{"formula": "Mn3Ir", "sg": "P6_3/mmc", "case": "+2.4% biaxial strain parallel to (10-10)", "xc": "DFT-PBE", "atomic volume [A^3/atom]": 12.0}
{"formula": "Re3B", "sg": "Cmcm", "case": "at 10 GPa", "xc": "PET-MAD-S 1.6 (machine-learned potential)", "atomic volume [A^3/atom]": 12.0, "experiment": "Re3B (Cmcm) at ambient pressure: volume 12.21 Å³/atom (diffraction)"}
{"formula": "alpha-stannous oxide", "case": "+1.6% uniaxial deformation along [001]", "xc": "PBE+D3(BJ)", "atomic volume [A^3/atom]": 17.7, "experiment": "unstrained SnO (P4/nmm): volume 18.13 Å³/atom (296 K, diffraction)"}
{"formula": "TiMoN2", "sg": "P-3m1", "case": "+3% uniaxial strain along [1-100]", "xc": "MACE-MPA-0 (machine-learned potential)", "atomic volume [A^3/atom]": 10.1}
{"formula": "TiVGeSi3", "sg": "C2", "case": "+0.8% uniaxial deformation along [001]", "xc": "DFT-PBE", "atomic volume [A^3/atom]": 14.0}
{"formula": "rock-salt PbSe", "sg": "Fm-3m", "case": "+0.5% biaxial strain in the (111) plane", "xc": "MACE-MPA-0 (machine-learned potential)", "atomic volume [A^3/atom]": 30.4, "experiment": "unstrained PbSe (Fm-3m): volume 28.71 Å³/atom (diffraction)"}
{"formula": "Zr2Si3O10", "sg": "C2", "xc": "DFT-r2SCAN", "atomic volume [A^3/atom]": 27.4}
{"formula": "In5GaAs6", "sg": "P-4m2", "case": "at 1 GPa", "xc": "DFT-r2SCAN", "atomic volume [A^3/atom]": 27.1}
{"formula": "NbMoS2Se2", "sg": "P3m1", "xc": "GFN1-xTB (tight binding)", "remark": "doubtful: it relaxed to a cell whose proportions differ from the given one's by over 8%", "atomic volume [A^3/atom]": 17.6}
{"formula": "Pb2Hg3S5", "sg": "I-4m2", "xc": "DFT-PBEsol", "atomic volume [A^3/atom]": 28.8}
{"formula": "NiBr2 (nickel dibromide)", "sg": "P-3m1", "case": "initial structure: 1T (octahedral)", "xc": "DFT (LDA)", "atomic volume [A^3/atom]": 21.7, "experiment": "NiBr2 (R-3m): volume 24.21 Å³/atom (diffraction)"}
{"formula": "Nb3WO8", "sg": "Cmmm", "case": "+0.75% biaxial strain parallel to (100)", "xc": "DFT-PBEsol", "atomic volume [A^3/atom]": 11.6}
{"formula": "Mo4Te3", "sg": "R-3m", "case": "+1.6% biaxial strain in the (0001) plane", "xc": "DFT-PBE", "atomic volume [A^3/atom]": 20.6}
{"formula": "ordered Sc0.4Al0.2Ga0.4N", "sg": "R3m", "xc": "DFT-PBEsol", "atomic volume [A^3/atom]": 9.9}
{"formula": "CsCl-type PdLi", "sg": "Pm-3m", "xc": "DFT-PBEsol", "atomic volume [A^3/atom]": 12.9, "experiment": "volume 13.31 Å³/atom (diffraction)"}
{"formula": "YLuAl2O6", "sg": "I-42m", "xc": "DFT-PBE", "atomic volume [A^3/atom]": 10.2}